First-principles data

At the DFT-PBEsol level, the (001) PtNi₃Si₄ surface in P2₁/m (11.3 Å thick layer) shows a theoretical E_gap of 0.0 eV.

At the PBEsol+D3(BJ) level, the (010) MgHg₂Te₃ surface in Imm2 (6.9 Å thick layer) (remark: doubtful: it includes the strain energy of another functional's geometry) shows an E_surf of 0.4 J/m².

According to PET-OMat-S (machine-learned potential), Ca₂Ru₄B₂SnSi₃ in I4mm has a formation energy from the elements of -0.5 eV atom⁻¹.

According to r2SCAN+D3(BJ), GeSiCSn in Pmm2 has a density of states within about 0.2 eV of the Fermi energy of 0.147 states/eV per atom.

At the r2SCAN+SOC level, AgHg₂AlSe₄ in I-42m shows an effective mass of electrons of 0.06 m₀.

At the DFT-r2SCAN level, the (110) surface of Ru4GeSi3 in P4/mmm (6.2 Å film) shows a mean nearest-neighbour distance of 2.474 angstrom, a slab thickness between the outermost nuclei of 4.791 angstrom and a closest atom–atom distance of 2.444 angstrom.

At the DFT-r2SCAN level, the (10-10) surface of Ba2Pt6GeAs in R-3m (7.7 Å film) shows a mean nearest-neighbour distance of 2.604 angstrom, a slab thickness between the outermost nuclei of 6.653 angstrom and a closest atom–atom distance of 2.333 angstrom.

According to HISS, the (001) LiCrGe₂O₆ surface in C2/c (10.2 Å thick layer) has a theoretical E_gap of 3.9 eV.

According to DFT (LDA), the (100) surface of WRhNi6 in I4/mmm (7.3 Å film) has a magnetic moment per atom of 0.0 Bohr magnetons per atom.

At the PET-OMat-S (machine-learned potential) level, Mn₃Ge in Pm-3m shows a formation energy from the elements of -0.1 eV atom⁻¹.

At the vdW-DF-C09 level, MgCdZn2O4 in Pmm2 shows a theoretical largest eigenvalue gap in the neighborhood of the Fermi level of 0.808 eV and a theoretical ε(lowest unoccupied) − ε(highest occupied) of 0.808 eV.

At the WC level, the (100) surface of Ca2Ir2Ni in Immm (10.8 Å film) (remark: doubtful: it includes the strain energy of another functional's geometry) shows an E_surf of 1.5 J/m².

At the DFT-HSE06 level, the (10-10) surface of In2S3 in R-3c (3.8 Å film) shows a theoretical E_gap of 3.0 eV. As measured, bulk In2S3 (β, I41/amd) has a band gap of 2.0 eV (direct).

At the DFT-PBEsol level, a neutral Ag interstitial in Cs2ScAgF6 in Fm-3m (40-atom cell) shows a total magnetic moment per cell of 0.926 μB and a largest single-site spin moment (m_max) of 0.103 μB.

At the MEAM (force field) level, the (110) MnFe₃CoNi surface in P4mm (6.9 Å thick layer) shows an E_surf of 2.1 J/m².

According to DFT-HSE06, the (11-20) Ca₄La surface in R-3m (5.7 Å thick layer) has a WF of 2.8 eV.

At the r2SCAN+rVV10 level, a Bi atom occupying a Te lattice site (next to 3 Mn and 1 Pd) in MnPdTe₂ in R3m (sublattice concentration 1/14) shows a density of states within about 0.4 eV of the Fermi energy of 0.482 states/eV per atom, a spin polarization P close to the Fermi level of 19.44 %, a total magnetic moment per cell of 25.71 μB and a largest single-site spin moment (m_max) of 4.132 μB.

According to r2SCAN+D3(BJ), HfZr₃NbS₁₀ in P3m1 has a cell length a of 3.603 angstrom and a length of lattice vector c of 29.21 angstrom.

At the DFT-r2SCAN level, Hf₅N₄ in I4/m shows a formation energy from the elements of -1.7 eV atom⁻¹.

According to DFT-PBEsol, the (010) VMoO₅ surface in Cm (5.6 Å thick layer) has a theoretical E_gap of 0.0 eV. In experiments on bulk VMoO5 (P4/n), the band gap is 1.6 eV (photoacoustic spectroscopy).

At the MACE-MPA-0 (machine-learned potential) level, LaCuSO in R3m shows a ΔE_mix vs. R-3m LaCuO₂ and R-3m LaCuS₂ of 55.89 meV per atom.

According to DFT-r2SCAN, La₂Pd₃IrSn₄ in C222 has a density of states within about 0.4 eV of the Fermi energy of 0.553 states/eV per atom.

According to SCAN+rVV10, the (110) InGaSb₂ surface in Pmc2₁ (3.9 Å thick layer) has a conduction band minimum below the vacuum level of 3.8 eV.

According to DFT-r2SCAN, neutral antisite Nb on the Ge sublattice in Nb₃Ge₂ in P4/mbm (simulation box of 30 atoms) has a density of states within about 0.4 eV of the Fermi energy of 0.527 states/eV per atom.